r²SCAN+D3(BJ)-ATM predicts that tetragonal Pd₅SiV (P4/mmm, No. 123) has a net magnetization of 0.23 Bohr magnetons per atom.
PBEsol gives trigonal C₄HfSi₂Ti (P3m1, No. 156) a hole effective mass m_h* harmonically averaged over directions of 1.222 m0 and a median energy of optical excitations of 3.406 eV.
rev-vdW-DF2 gives trigonal Ag₂SeSrTe (P3m1, No. 156) ((101̄0)-plane biaxial strain: -3%) a volume per atom of 26.6 A^3/atom.
r2SCAN predicts that CrNi12Sn3 (P4/mmm) has a DOS within ~0.4 eV of E_F of 0.826 states/eV per atom, a spin polarization around the Fermi energy of 29.47 % and a largest on-site spin moment of 2.412 μ_B.
SCAN gives cubic CuSn₃ (Pm3̄m, No. 221) (remark: doubtful) a DOS within ~0.2 eV of E_F of 0.331 states/eV per atom and an avg. Fermi velocity v_F of 9.612 10⁵ m/s.
PBEsol gives tetragonal Au₂InSb (P4/mmm, No. 123) a bulk modulus B of 89 GPa.
r2SCAN predicts that rhombohedral FeMg₂O₆Ru (R3, No. 146) (ordered, space group R3, 77% unlike pairs) (remark: doubtful) has a volume per atom of 10.2 A^3/atom.
HSE06+D3 predicts that triclinic C₁₈H₁₀Cl₂O₂S₂ (P1̄, No. 2) (at 1 gigapascals) has a calculated band gap E_g of 1.99 eV. Experimentally, C18H10Cl2O2S2 (P-1) at ambient pressure has an optical gap of 2.08 eV (295 K, optical spectroscopy).
r2SCAN predicts that TbPtC2 (Amm2) (+2% uniaxial strain along [100]) (remark: doubtful: the cells may be in different spin or electronic states, so their differences needn't come from the stated change) has a net magnetization of 1.47 Bohr magnetons per atom.
rev-vdW-DF2 gives orthorhombic CS₂ (Cmce, No. 64) (at 1 gigapascals) a calculated band gap E_g of 2.52 eV.
PET-OMat-S (machine-learned potential) predicts that NbMo (Pm-3m) (remark: without LO-TO splitting) has a highest optical phonon frequency at Γ of 249 cm⁻¹.
PBEsol predicts that Ni3Cu2Zn3 (Immm) has a DOS within ~0.2 eV of E_F of 0.380 states/eV per atom.
GW (G0W0 from HSE06) predicts that monoclinic Na₂Se₅ (C2/m, No. 12) has a calculated band gap E_g of 1.47 eV.
TASK predicts that triclinic C₆H₈O₄ (P1, No. 1) (remark: doubtful) has a hole effective mass m_h* harmonically averaged over directions of 5.225 m0.
PBEsol predicts that Mg2Cd4Se4TeS (Cm) (on the lattice of Mg2Zn4Se4TeS) (remark: doubtful: a control may not isolate what it is meant to, or may not be quite as described) has an electron band mass of 0.13 m0.
r²SCAN+D3(BJ) gives tetragonal O₇Ru₂Sr₃ (I4/mmm, No. 139) ((110)-plane biaxial strain: +2%) a calculated band gap E_g of 0.00 eV.